First-principles data

Compound; Symmetry; System; measured; Theory; Result
ordered Sn0.5Si0.5O2; I-4; uniaxial ε_[100] = -3.6%, ε⊥ = 0; -; DFT-PBEsol; calculated band gap 3.26 eV
fluorite-type CoSi2; -; -; volume = 12.87 Å³/atom (diffraction); DFT (LDA); cell volume per atom 12.3 Å³/atom